First-principles data

r2SCAN gives trigonal Mo2ReIr2B3 (space group P3m1) a volume of 11.9 Å³ per atom. r2SCAN+U predicts that cubic TiV4O12 (space group P213) has a volume of 15.8 Å³ per atom. r2SCAN predicts that triclinic Fe4As5Se3 (space group P1) has a volume of 16.0 Å³ per atom. r2SCAN predicts that tetragonal LaFe4P2 (space group P42/mnm) has a volume of 14.9 Å³ per atom. r2SCAN predicts that monoclinic HeY2Si2O7 (space group C2) has a volume of 12.2 Å³ per atom. HSE06 gives rhombohedral Ba3W2O9 (space group R-3c) a volume of 15.0 Å³ per atom. In experiments on Ba3W2O9 (R-3c), the volume is 14.77 Å³/atom (diffraction). r2SCAN predicts that rhombohedral La2Ni2S (space group R-3m) has a volume of 22.1 Å³ per atom. r2SCAN predicts that tetragonal CaSc2O (space group P4/nmm) has a volume of 19.4 Å³ per atom. r2SCAN+rVV10 gives tetragonal Ca4P2O (space group I4/mmm) a volume of 21.4 Å³ per atom. r2SCAN gives FeSi-type cobalt monogermanide a volume of 12.1 Å³ per atom. r2SCAN gives hexagonal CuTa3S6 (space group P6322) a volume of 17.8 Å³ per atom. r2SCAN predicts that trigonal InGa2Al3As6 (space group P31m) has a volume of 23.7 Å³ per atom. r2SCAN gives cubic Ca6Mg7Pt16 (space group Fm-3m) a volume of 18.3 Å³ per atom. r2SCAN gives Ta6NbVP8 (space group Cmm2) a volume of 15.5 Å³ per atom. r2SCAN predicts that cubic Ni7Ga (space group Fm-3m) has a volume of 10.8 Å³ per atom. r2SCAN predicts that monoclinic Ba2ThZrO6 (space group P21/c) has a volume of 16.5 Å³ per atom. r2SCAN+U predicts that tetragonal AuWSbO6 (space group P42/mnm) has a volume of 13.4 Å³ per atom. r2SCAN predicts that trigonal ScZrBe2Si2 (space group P-3m1) has a volume of 14.8 Å³ per atom. r2SCAN gives La4Cu2WO8Se2 (space group Ccce) a volume of 16.5 Å³ per atom. r2SCAN predicts that Mg7Pt23Au4 (space group Cmmm) has a volume of 15.4 Å³ per atom. r2SCAN gives tetragonal Sc4Se5 (space group I4/m) a volume of 22.1 Å³ per atom. r2SCAN gives Rh2Ir2Si3As (space group P21/c) a volume of 14.4 Å³ per atom. r2SCAN+rVV10 predicts that Mg3Zr2Bi3 (space group P63/mcm) has a volume of 25.2 Å³ per atom. r2SCAN+U gives Rb2Ba4Mn5TeO18 (space group P-3m1) a volume of 14.4 Å³ per atom.